Calculated properties

With DFT-r2SCAN, we obtain for the scandium iridium telluride Sc6IrTe2 (#189) a formation energy per atom of -0.91 eV/atom.
Calculations on the W-Mo-Pt compound WMoPt2 (#123) with DFT-r2SCAN yield a rigidity modulus of 155 GPa and an elastic modulus of 397 GPa.
With r2SCAN+rVV10, we obtain for the cobalt ruthenium phosphide CoRuP (#62) a mean atomic volume of 12.5 Å^3/atom.
With r2SCAN+rVV10, we obtain for Mg2ZnP2 (P2/m) a formation energy per atom of -0.63 eV/atom.
With DFT-r2SCAN, we obtain for the Mg-Mn-Sn compound MgMn6Sn6 (#191) a highest magnetic moment on any atom of 3.79 Bohr magnetons, a magnetic polarization J of 0.00 T, a Fermi-level spin polarization magnitude of 0.0 % and an energy of the lowest non-ferromagnetic order relative to the ferromagnetic state of -7 meV per magnetic atom. Measurements on it find an ordered moment of 2.32 μB (powder, for Mn, 2 K, neutron diffraction).
Calculations on the potassium silver platinum oxide KAgPtO2 (#63) with DFT-HSE06 yield a computed smallest direct gap of 2.46 eV and a crystallographic density Dx of 7.43 g cm⁻³.
With r2SCAN+rVV10, we obtain for the cesium indium phosphide CsInP2 (#113) a formation energy per atom of -0.49 eV/atom.
With DD-r2SCANH with spin-orbit coupling, we obtain for barium zinc oxide (#122) a DD-r2SCANH minimum direct gap minus fundamental gap of 0.00 eV.
With DFT-r2SCAN, we obtain for the beryllium niobium vanadium nitride Be6Nb2VN9 (#1) a computed energy gap of 2.23 eV.
Calculations on CdBiS2Cl (#62) with r2SCAN+D3 yield a mean atomic volume of 23.6 Å^3/atom. When it is measured, the volume is 23.76 Å³/atom (293 K, diffraction).
With r2SCAN+U, we obtain for the lithium cobalt oxide Li3Co4O8 (#166) a mean atomic volume of 8.6 Å^3/atom.
Calculations on the Rh-Ir-Be-Al compound RhIrBeAl (#139) with DFT-r2SCAN yield a mean atomic volume of 12.1 Å^3/atom.
With r2SCAN0, we obtain for fluorite CdF2 (Fm-3m) a mean atomic volume of 12.8 Å^3/atom. In the lab, it shows a volume of 13.03 Å³/atom (diffraction).
With r2SCAN+rVV10, we obtain for K2Te3 (Imma) a gravimetric O2 uptake in the first step of 5.2 %.
Calculations on thortveitite-type indium pyrosilicate with DFT-HSE06 yield a computed energy gap of 4.72 eV.
With DFT-r2SCAN, we obtain for double perovskite IrYBa2O6 a crystallographic density Dx of 7.42 g cm⁻³, an energy above the convex hull of competing phases of -68 meV/atom, a cohesive energy (E_coh) of 5.87 eV/atom and a DOS at EF of 0.30 per eV per atom.
With DFT-r2SCAN, we obtain for the iron gallium nitride Fe3GaN (#166) a net magnetic moment μ of 0.00 μB/atom.
With DFT-HSE06, we obtain for TiRa4Si3O12 (#1) a formation energy per atom of -3.04 eV/atom.
Calculations on Ta2NbB3S2 (P3m1) with r2SCAN+rVV10 yield a formation energy per atom of -0.94 eV/atom.
Calculations on the magnesium vanadium oxide MgV3O6 (#1) with r2SCAN+U yield an energy above the convex hull of competing phases of 27 meV/atom.
With DFT-r2SCAN, we obtain for Zr2CoAs (P21/m) a crystallographic density Dx of 7.47 g cm⁻³, a cohesive energy (E_coh) of 5.56 eV/atom and a DOS at EF of 0.65 per eV per atom.
Calculations on the Mn-Ru compound MnRu (#194) with DFT-PBE yield a net magnetic moment μ of 0.00 μB/atom.
Calculations on Gd2ThO2S3 (I4mm) with DFT-r2SCAN yield a highest magnetic moment on any atom of 6.95 Bohr magnetons, a magnetic polarization J of 0.00 T and an energy of the lowest non-ferromagnetic order relative to the ferromagnetic state of -2 meV per magnetic atom.
Calculations on the tantalum molybdenum telluride TaMoTe4 (#6) with r2SCAN+rVV10 yield a formation energy per atom of -0.34 eV/atom.